{"formula": "PbSnTe2", "sg": "R3m", "case": "+2.4% uniaxial strain along [1-100]", "experiment": "unstrained Pb0.5Sn0.5Te (alloy, cubic rocksalt, Fm-3m): highest zone-centre phonon = 41.13 cm⁻¹ (300 K, inelastic neutron scattering)", "xc": "DFT-LDA", "remark": "without LO-TO splitting", "highest Γ-point phonon frequency [1/cm]": 137}